Simulation summary

EAM (force field) run on TaWMo6 (#6), +1% biaxial strain in the (001) plane finished: mean atomic volume = 16.1 Å3/atom
rev-vdW-DF2 run on h-BN (P63/mmc) finished: conduction-band effective mass = 0.53 mₑ
PBE run on beta-trisilicon tetranitride, +1.2% uniaxial strain along [1-100] finished: lowest zone-center optical phonon frequency (negative if imaginary) = 176.8 cm-1, average ε_∞ = 4.282, directionally averaged long-wavelength refractive index = 2.069; vs expt.: unstrained Si3N4 (P63/m): electronic permittivity = 4; unstrained Si3N4 (β, P63/m): refractive index = 2.05 (at 589 nm, least principal value)
PBEsol+D3(BJ) run on wurtzite cadmium(II) telluride finished: B_0 = 48 GPa; vs expt.: CdTe (cubic ZnS type, F-43m): bulk modulus = 42 GPa (mean cation polyhedral modulus, equals crystal's by symmetry)
PET-OMat-S (machine-learned potential) run on ordered In0.5Ga0.5P0.5As0.5 (#160), +0.5% biaxial strain in the (0001) plane finished: lowest zone-center optical phonon frequency (negative if imaginary) = 53.78 cm-1
PBEsol run on VAg3 (Pm-3m) finished: net spin moment = 0.88 μB/atom
PBE0@PBE run on ordered Ge0.5Si0.5C (#160), on the lattice of SnSiC2 finished: calculated direct band gap = 4.196 eV
PET-MAD-S 1.6 (machine-learned potential) run on Hf2MoN3 (#164) finished: mean atomic volume = 11.1 Å3/atom
r2SCAN+rVV10 run on NaMnO2 (sodium manganese(III) oxide) (#2), -3% biaxial strain in the (001) plane finished: net spin moment = 0.00 μB/atom
mBJ run on ordered Hf0.5Ti0.5O2 (#119), -0.8% biaxial strain in the (001) plane finished: calculated direct band gap = 3.615 eV
Stillinger-Weber (force field) run on ordered Zn0.25Cd0.75Se (#215) finished: VRH shear modulus G = 31.63 GPa, Young's modulus (Voigt–Reuss–Hill average) = 80.19 GPa, second-order elastic constant C11 = 91.61 GPa, second-order elastic constant C12 = 40.43 GPa, second-order elastic constant C44 = 36.45 GPa, isotropic Poisson ratio (VRH) = 0.268
PBE run on NiCu2Zn (#123) finished: mean atomic volume = 12.1 Å3/atom; vs expt.: volume = 12.01 Å³/atom (diffraction)